DFT results

## NiPd4 (space group I4/mmm, tetragonal)
r2SCAN results
remark: the magnetic order is undecided
largest atomic moment: 1.11 μB
magnetisation: 0.36 T
size of the spin polarisation at Fermi level: 63 %
lead of parallel spins over the best other order: 17 meV per magnetic atom

## Fe4Ir (space group I4/m, tetragonal)
r2SCAN results
largest atomic moment: 2.94 μB
magnetisation: 2.25 T
size of the spin polarisation at Fermi level: 18 %
lead of parallel spins over the best other order: 115 meV per magnetic atom

## Ca7CuPt2O12 (space group C2, monoclinic)
r²SCAN+rVV10 results
remark: the magnetic order is undecided
largest atomic moment: 0.63 μB
magnetisation: 0.04 T
lead of parallel spins over the best other order: -1 meV per magnetic atom

## Nb2Co3Ga (space group P63/mmc, hexagonal)
r2SCAN results
largest atomic moment: 1.90 μB
magnetisation: 0.91 T
size of the spin polarisation at Fermi level: 10 %
lead of parallel spins over the best other order: 36 meV per magnetic atom

## Pr2CoC (space group Cmcm, orthorhombic)
r2SCAN results
remark: 4f moments left out; the magnetic order is undecided
largest atomic moment: 1.50 μB
magnetisation: 0.12 T
size of the spin polarisation at Fermi level: 61 %
lead of parallel spins over the best other order: 0.0 meV per magnetic atom

## Mn2O(PO4) (space group C2/c, monoclinic)
r²SCAN+U results
largest atomic moment: 4.22 μB
magnetisation: 0.00 T
lead of parallel spins over the best other order: -32 meV per magnetic atom

## LiCu2O2 (space group Pnma, orthorhombic)
r2SCAN results
largest atomic moment: 0.61 μB
magnetisation: 0.00 T
lead of parallel spins over the best other order: -6 meV per magnetic atom
measured: ordered moment = 0.85 μB (orthorhombic, for Cu, NMR and neutron diffraction)

## ZnMn3O7 (space group R-3, rhombohedral)
r2SCAN results
remark: the magnetic order is undecided
largest atomic moment: 2.50 μB
magnetisation: 0.90 T
lead of parallel spins over the best other order: 0.0 meV per magnetic atom

## VTe4 (space group P4/mcc)
r²SCAN+rVV10 results
largest atomic moment: 1.83 μB
magnetisation: 0.00 T
lead of parallel spins over the best other order: -58 meV per magnetic atom

## K2TaCl6 (space group I4/mmm)
r2SCAN results
remark: the magnetic order is undecided
largest atomic moment: 0.54 μB
magnetisation: 0.05 T
lead of parallel spins over the best other order: 1 meV per magnetic atom

## Sr2MnSi2O7 melilite
r2SCAN results
largest atomic moment: 3.99 μB
magnetisation: 0.00 T
lead of parallel spins over the best other order: -3 meV per magnetic atom

## Mn2Co3Al (space group Cmmm, orthorhombic)
r2SCAN results
largest atomic moment: 2.95 μB
magnetisation: 1.38 T
size of the spin polarisation at Fermi level: 67 %
lead of parallel spins over the best other order: 50 meV per magnetic atom

## Sc3Fe7B2 (space group R-3m, rhombohedral)
r2SCAN results
largest atomic moment: 2.62 μB
magnetisation: 0.97 T
size of the spin polarisation at Fermi level: 3.8 %
lead of parallel spins over the best other order: 20 meV per magnetic atom

## TlBa2Cr2F11 (space group I4/mmm, tetragonal)
r²SCAN+U results
largest atomic moment: 2.38 μB
magnetisation: 0.00 T
lead of parallel spins over the best other order: -12 meV per magnetic atom

## Nb4FeP (space group P4/mcc)
r2SCAN results
largest atomic moment: 1.83 μB
magnetisation: 0.16 T
size of the spin polarisation at Fermi level: 1 %
lead of parallel spins over the best other order: 17 meV per magnetic atom

## V8Ga (space group R-3, rhombohedral)
r2SCAN results
largest atomic moment: 0.94 μB
magnetisation: 0.18 T
size of the spin polarisation at Fermi level: 10 %